Computed values

We ran GFN1-xTB (tight binding) on Al2PAs (space group P3m1) and found that its G_VRH is 32.96 GPa, its Young's modulus E in the Hill approximation is 85.21 GPa, its stiffness matrix element C11 is 116.7 GPa, its stiffness matrix element C12 is 51.73 GPa, its stiffness matrix element C13 is 35.47 GPa and its stiffness matrix element C33 is 137.2 GPa.

We ran MACE-MPA-0 (machine-learned potential) on cubic Ba3GeSe4 (space group Pm-3m, no. 221) and found that its G_VRH is 22.45 GPa, its Young's modulus E in the Hill approximation is 57.42 GPa, its stiffness matrix element C11 is 96.21 GPa, its stiffness matrix element C12 is 16.75 GPa and its stiffness matrix element C44 is 15.03 GPa.

When Ga4PN3 (space group P-43m) is calculated with PET-OMAD-S (machine-learned potential), the G_VRH is 78.53 GPa, the Young's modulus E in the Hill approximation is 198.7 GPa, the stiffness matrix element C11 is 212.0 GPa, the stiffness matrix element C12 is 105.7 GPa and the stiffness matrix element C44 is 102.0 GPa.

We ran PET-OMat-S (machine-learned potential) on hexagonal manganese telluride (MnTe) (space group P6_3/mmc, no. 194) (remark: doubtful: it relaxed to a cell whose proportions differ from the given one's by over 8%) and found that its G_VRH is 16.75 GPa, its Young's modulus E in the Hill approximation is 45.18 GPa, its Poisson's ratio (Voigt–Reuss–Hill average) is 0.348, its vL (polycrystal) is 3.324 km s⁻¹, its transverse acoustic velocity vT in polycrystalline form is 1.603 km s⁻¹ and its Debye temperature derived from elastic moduli is 188.0 K. As measured, MnTe (F-43m) has a Young's modulus of 34 GPa (film, nanoindentation on the). As measured, MnTe (hexagonal, P63/mmc) has a longitudinal speed of sound of 3.42 km/s (82 K, in 40 kOe magnetic field), a transverse speed of sound of 1.83 km/s (81 K, in 40 kOe magnetic field) and a Debye temperature of 160 K.

We ran MACE-MPA-0 (machine-learned potential) on bcc iron (space group Im-3m, no. 229) and found that its G_VRH is 98.89 GPa, its Young's modulus E in the Hill approximation is 255.5 GPa, its stiffness matrix element C11 is 292.3 GPa, its stiffness matrix element C12 is 160.6 GPa and its stiffness matrix element C44 is 129.8 GPa. Measurements on it find a shear modulus of 80 GPa (α, 298 K), a Young's modulus of 210 GPa (99% Fe), a C11 of 237 GPa (α, single crystal), a C12 of 138.1 GPa (measured constants extrapolated to 0 K) and a C44 of 116 GPa (α, 298 K).

When tetragonal ordered Fe3Sn0.5Ge0.5C (space group P4/mmm, no. 123) is calculated with PET-OMat-S (machine-learned potential), the G_VRH is 109.4 GPa, the Young's modulus E in the Hill approximation is 277.7 GPa, the stiffness matrix element C11 is 386.2 GPa, the stiffness matrix element C12 is 122.3 GPa, the stiffness matrix element C13 is 104.6 GPa and the stiffness matrix element C33 is 374.1 GPa.

When monoclinic RuFeS4 (space group P2/m, no. 10) is calculated with SevenNet-l3i5 (machine-learned potential), the G_VRH is 65.38 GPa, the Young's modulus E in the Hill approximation is 171.1 GPa, the Poisson's ratio (Voigt–Reuss–Hill average) is 0.308, the vL (polycrystal) is 6.580 km s⁻¹, the transverse acoustic velocity vT in polycrystalline form is 3.463 km s⁻¹ and the Debye temperature derived from elastic moduli is 473.0 K.

When cubic BaSrRuTiO6 (space group F-43m, no. 216) is calculated with MACE-MPA-0 (machine-learned potential), the G_VRH is 80.89 GPa and the Young's modulus E in the Hill approximation is 209.4 GPa.

When tetragonal Co3Pt2Cu2 (space group I4/mmm, no. 139) is calculated with PET-OMat-S (machine-learned potential), the G_VRH is 81.26 GPa, the Young's modulus E in the Hill approximation is 212.9 GPa, the stiffness matrix element C11 is 323.5 GPa, the stiffness matrix element C12 is 96.71 GPa, the stiffness matrix element C13 is 156.0 GPa and the stiffness matrix element C33 is 224.0 GPa.

When Ta3Nb2C5 (space group Cm) is calculated with MACE-MPA-0 (machine-learned potential), the G_VRH is 86.79 GPa, the Young's modulus E in the Hill approximation is 238.2 GPa, the Poisson's ratio (Voigt–Reuss–Hill average) is 0.373, the vL (polycrystal) is 6.184 km s⁻¹, the transverse acoustic velocity vT in polycrystalline form is 2.787 km s⁻¹ and the Debye temperature derived from elastic moduli is 411.9 K.

When InAlP2 (space group P3m1) (on the lattice of InAlAs2) is calculated with r2SCAN meta-GGA, the G_VRH is 38.80 GPa, the Young's modulus E in the Hill approximation is 91.55 GPa, the stiffness matrix element C11 is 102.7 GPa, the stiffness matrix element C12 is 24.62 GPa and the stiffness matrix element C13 is 13.71 GPa.

When ilmenite-type ZnSiO3 (space group R-3) is calculated with GGA-PBEsol, the G_VRH is 67.69 GPa, the Young's modulus E in the Hill approximation is 182.9 GPa, the stiffness matrix element C11 is 430.7 GPa, the stiffness matrix element C12 is 163.1 GPa and the stiffness matrix element C13 is 96.95 GPa.

When half-Heusler niobium iron antimonide is calculated with r2SCAN meta-GGA, the G_VRH is 88.95 GPa, the Young's modulus E in the Hill approximation is 229.1 GPa, the stiffness matrix element C11 is 342.6 GPa, the stiffness matrix element C12 is 98.68 GPa and the stiffness matrix element C44 is 71.86 GPa.

We ran GGA-PBE on NdSH (space group P4/nmm) and found that its G_VRH is 44.84 GPa, its Young's modulus E in the Hill approximation is 111.7 GPa, its stiffness matrix element C11 is 147.7 GPa, its stiffness matrix element C12 is 51.20 GPa, its stiffness matrix element C13 is 49.78 GPa and its stiffness matrix element C33 is 85.59 GPa.

We ran PET-OMAD-S (machine-learned potential) on Mg5Se2Te3 (space group C2/m) and found that its G_VRH is 34.22 GPa, its Young's modulus E in the Hill approximation is 84.77 GPa, its Poisson's ratio (Voigt–Reuss–Hill average) is 0.239, its vL (polycrystal) is 4.618 km s⁻¹, its transverse acoustic velocity vT in polycrystalline form is 2.706 km s⁻¹ and its Debye temperature derived from elastic moduli is 311.7 K.

When orthorhombic ordered Si0.5Ge0.5 (space group Imm2, no. 44) is calculated with GGA-PBE, the G_VRH is 55.47 GPa, the Young's modulus E in the Hill approximation is 133.1 GPa, the Poisson's ratio (Voigt–Reuss–Hill average) is 0.200, the Vickers hardness predicted by an empirical model is 8.376 GPa and the vL (polycrystal) is 6.234 km s⁻¹.

When cubic V4CN3 (space group Pm-3m, no. 221) (lattice parameters set to Ti4CN3 values) is calculated with PET-OMat-S (machine-learned potential), the G_VRH is 132.6 GPa, the Young's modulus E in the Hill approximation is 322.2 GPa, the stiffness matrix element C11 is 344.8 GPa, the stiffness matrix element C12 is 110.0 GPa, the stiffness matrix element C44 is 143.8 GPa and the Poisson's ratio (Voigt–Reuss–Hill average) is 0.215.

We ran GGA-PBE on trigonal Ga2AlAs3 (space group P3m1, no. 156) and found that its G_VRH is 40.39 GPa, its Young's modulus E in the Hill approximation is 99.89 GPa, its Poisson's ratio (Voigt–Reuss–Hill average) is 0.236, its Vickers hardness predicted by an empirical model is 6.099 GPa and its vL (polycrystal) is 5.061 km s⁻¹.

When hexagonal KMgAs (space group P6_3mc, no. 186) is calculated with GGA-PBEsol, the G_VRH is 9.38 GPa, the Young's modulus E in the Hill approximation is 24.97 GPa, the stiffness matrix element C11 is 64.59 GPa, the stiffness matrix element C12 is 26.75 GPa and the stiffness matrix element C13 is 4.63 GPa.

When orthorhombic HfNb2O6 (space group C222, no. 21) is calculated with PET-OMat-S (machine-learned potential), the G_VRH is 9.83 GPa and the Young's modulus E in the Hill approximation is 28.08 GPa.

We ran GGA-PBE on Mn (space group Im-3m) (remark: not the ground state; doubtful) and found that its G_VRH is 57.60 GPa, its Young's modulus E in the Hill approximation is 160.5 GPa and its stiffness matrix element C11 is 265.6 GPa. In experiments on Mn (I-43m), the Young's modulus is 200 GPa (293 K). In experiments on Mn (complex cubic, I-43m), the shear modulus is 82.6 GPa (polycrystal).

When tetragonal NaSi5 (space group P-42_1m, no. 113) is calculated with PET-OMat-S (machine-learned potential), the G_VRH is 46.22 GPa, the Young's modulus E in the Hill approximation is 113.5 GPa, the stiffness matrix element C11 is 132.8 GPa, the stiffness matrix element C12 is 56.57 GPa, the stiffness matrix element C13 is 30.52 GPa and the stiffness matrix element C33 is 126.6 GPa.

We ran PET-OMat-S (machine-learned potential) on monoclinic ordered Sn0.1Si0.9 (space group Cm, no. 8) and found that its G_VRH is 52.14 GPa, its Young's modulus E in the Hill approximation is 128.1 GPa, its Poisson's ratio (Voigt–Reuss–Hill average) is 0.228, its Vickers hardness predicted by an empirical model is 7.874 GPa, its vL (polycrystal) is 7.210 km s⁻¹ and its transverse acoustic velocity vT in polycrystalline form is 4.279 km s⁻¹.

We ran PET-OMAD-S (machine-learned potential) on trigonal Cd5ZnS5Se (space group P3m1, no. 156) and found that its G_VRH is 17.33 GPa, its Young's modulus E in the Hill approximation is 47.41 GPa, its stiffness matrix element C11 is 81.10 GPa, its stiffness matrix element C12 is 49.18 GPa, its stiffness matrix element C13 is 44.03 GPa and its stiffness matrix element C33 is 101.9 GPa.